Simulation summary

trigonal Ti3TaZn2 (space group P-3m1) by DFT (PBEsol) -> heat of formation -0.10 eV/atom
tetragonal BaNbNO2 (space group P4mm), on the lattice of SrNbNO2 by DFT (LDA) -> calculated bandgap energy 1.42 eV; vs expt.: unstrained BaNbNO2 (alloy, Pm-3m): band gap = 1.7 eV